{"formula": "Sb3ScSe4Te2", "sg": "R3m, No. 160", "xc": "DFT-LDA", "volume [Å³/atom]": 26.8}
{"formula": "AlBiCa2O6", "sg": "Fm-3m, No. 225", "case": "under an applied pressure of 6 GPa", "xc": "PET-MAD-S 1.6 (machine-learned potential)", "volume [Å³/atom]": 11.7}
{"formula": "ordered Sc0.8In0.2N", "sg": "I4/mmm, No. 139", "case": "[110] axis strained uniaxially by +2%", "xc": "DFT (PBEsol)", "volume [Å³/atom]": 11.6}
{"formula": "ordered In0.5Ga0.5As", "sg": "P3m1, No. 156", "case": "+0.8% equibiaxial strain in (0001)", "xc": "r2SCAN meta-GGA", "volume [Å³/atom]": 25.9}
{"formula": "Al2Ge2La", "sg": "P-3m1, No. 164", "case": "+1.5% equibiaxial strain in (0001)", "xc": "DFT (PBE)", "volume [Å³/atom]": 23.5, "expt.": "unstrained Al2Ge2La (P-3m1): volume = 22.43 Å³/atom (diffraction)"}
{"formula": "WMoO6", "sg": "Pmc21", "case": "+1.5% biaxial strain in the (001) plane", "xc": "rev-vdW-DF2", "volume [Å³/atom]": 12.8}
{"formula": "orthorhombic calcium dichloride", "sg": "Pnnm, No. 58", "case": "+2% equibiaxial strain in (100)", "xc": "MACE-MPA-0 (machine-learned potential)", "volume [Å³/atom]": 29.7, "expt.": "unstrained CaCl2 (Pnnm): volume = 28.09 Å³/atom (diffraction)"}
{"formula": "BaO9Pb2Zr3", "sg": "Amm2, No. 38", "case": "[100] axis strained uniaxially by +3%", "xc": "DFT (PBEsol)", "volume [Å³/atom]": 14.8}
{"formula": "ordered Sc0.5Al0.5N", "sg": "P4/mmm, No. 123", "xc": "DFT (PBE)", "volume [Å³/atom]": 10.2}
{"formula": "ordered SnSe0.25S0.25Te0.5", "sg": "P2/m, No. 10", "xc": "DFT (PBE)", "volume [Å³/atom]": 29.9}
{"formula": "Mo5Ta", "sg": "Cmmm, No. 65", "case": "-1% equibiaxial strain in (001)", "xc": "MACE-MPA-0 (machine-learned potential)", "volume [Å³/atom]": 15.9}
{"formula": "carbon dioxide", "sg": "P4_2/mnm, No. 136", "xc": "DFT (PBE)", "volume [Å³/atom]": 10.3, "expt.": "CO2 (Pa-3): volume = 14.82 Å³/atom (150 K, diffraction)"}
{"formula": "AsGaInN", "sg": "P3m1, No. 156", "case": "+1% equibiaxial strain in (11-20)", "xc": "DFT (PBEsol)", "volume [Å³/atom]": 19.0}
{"formula": "Li4Cd2SiGeO8", "sg": "Pm", "xc": "MACE-MPA-0 (machine-learned potential)", "volume [Å³/atom]": 12.0}
{"formula": "tungsten triselenide", "sg": "P4/ncc, No. 130", "case": "-1% equibiaxial strain in (001)", "xc": "PBE+D3(BJ)", "volume [Å³/atom]": 27.7}
{"formula": "Ta2O5", "sg": "Cmmm", "case": "-1% uniaxial strain along [010]", "xc": "DFT (PBE)", "volume [Å³/atom]": 14.1, "expt.": "unstrained Ta2O5 (Pmmm): volume = 12.73 Å³/atom (diffraction)"}